Computed values

B20 RuGe (P2_13), titanium substituting for ruthenium (Ti_{Ru}), 1 in 16 / HSE06 / calculated maximum bandgap in the neighbourhood of the Fermi energy 0.420 eV / calculated energy gap between occupied and unoccupied states 0.000 eV [observed: undoped RuGe (B20 cubic, P213): band gap 0.15 eV (ceramic, electrical resistivity)]
cubic GaCa3O (Pm-3m), germanium substituting for gallium (Ge_{Ga}), 1 in 8 / GGA-PBEsol (remark: doubtful) / substitution energy E_sub -0.89 eV
tetragonal GaIr2Ti (I4/mmm) / r²SCAN / cell volume per atom 14.3 Å³/atom
tetragonal Sn3Mg4Ca (P4/mmm) / HSE06 / near-Fermi-level density of states (DOS, window half-width ≈ 0.4 eV) 0.163 states/eV per atom
trigonal In6N3PAs2 (P31m) / SevenNet-l3i5 (machine-learned potential) (remark: without LO-TO splitting) / maximum zone-center phonon frequency (no LO-TO splitting) 417 1/cm
monoclinic Sn4Au4Cu3In (C2/m), (100) facet, 19.9 Å film / GAM (remark: doubtful: it includes the strain energy of another functional's geometry) / surface energy per unit area 0.39 J m-2
tetragonal Cu3Au2 (I4/mmm), (101) facet, 9.0 Å film / r²SCAN / average nearest-neighbor distance ⟨d_NN⟩ 2.547 Å / extent of the slab's atomic coordinates along the surface normal 8.370 Å / closest atom–atom distance 2.452 Å
tetragonal ScYN2 (I4_1/amd) / PET-OMAD-S+D3(BJ) (machine-learned potential) / B_0 184 GPa
tetragonal Bi2Ni2ZrMg (I-42d), (110) facet, 6.6 Å film / LDA / calculated VBM–CBM gap 0.00 eV
Mo3Ga2B2 (Immm) / rev-vdW-DF2 (remark: doubtful: it includes the strain energy of another functional's geometry) / formation enthalpy 0.14 eV/atom
hexagonal Mn5Si3 (P6_3/mcm), copper substituting for manganese (Cu_{Mn}) (15-fold site), 1 in 20 / GGA-PBEsol (remark: doubtful) / lattice parameter along the a axis 6.697 Å / c lattice constant 4.570 Å / mean dopant-site bond length (CN = 15) 2.703 Å / volumetric strain based on volume per atom 2.138 %
rhombohedral RhAg2Cl6 (R-3), neutral rhodium vacancy (V_{Rh}), 36-atom cell / rVV10 / near-Fermi-level density of states (DOS, window half-width ≈ 0.4 eV) 0.755 states/eV per atom